Computed values

InAlNSb (R3m) was studied in PBEsol (remark: doubtful), where its density of states within about 0.4 eV of the Fermi level equals 0.253 states/eV per atom.
Within PBE+D3(BJ), Hf3ZrSSe7 (Cm, #8) is found to have a lattice constant a of 12.09 Å, a lattice constant b of 7.411 Å, a lattice constant c of 8.816 Å, a density of 6.997 g/cm³, a mean distance to the nearest neighbour of 2.624 Å and a β of the conventional cell of 133.3 °.
Within PBEsol, a neutral In vacancy in InGaSe2 (P4/mmm) (32-atom cell, from the pure elements) is found to have a formation energy of 0.11 eV.
In experiments on GaSe (P-6m2), the ionisation energy is 5.4 eV (ultraviolet photoemission in ultrahigh vacuum). A sheet of delta-GaSe (P63mc) (4 layers) was studied in HSE06+D3(BJ), where its ionization potential equals 5.67 eV.